First-principles data

1. Pb3STeSe (C2/m): DFT-r2SCAN computed energy gap 0.76 eV
2. GaCd2AgS4 (I-42m): DFT-HSE06 computed energy gap 2.09 eV; vs measured: GaCd2AgS4 (Pmn21): band gap = 2.28 eV (single crystal, 297 K, optical absorption edge)
3. Hf2O (Pnnm), (010) surface, thickness t = 8.5 Å: DFT-PBEsol computed energy gap 0.00 eV
4. ZnPd4Sc5 (P4/mmm), (101) surface, thickness t = 9.6 Å: DFT-r2SCAN computed energy gap 0.00 eV
5. AgBiOSe (P4/nmm), (101) surface, 7.3 Å film: DFT-HSE06 computed energy gap 1.05 eV; vs measured: bulk AgBiOSe (P4/nmm): band gap = 0.95 eV (powder, diffuse reflectance)
6. LiPtLa2Mg4 (Pm): HSEsol computed energy gap 0.00 eV
7. W2Nb2O11 (R-3m), freestanding sheet, 1 monolayer: r2SCAN+D3(BJ) computed energy gap 2.85 eV
8. Ba3CuIn (C2/m), (110) surface, 8.4 Å film: DFT-HSE06 computed energy gap 0.00 eV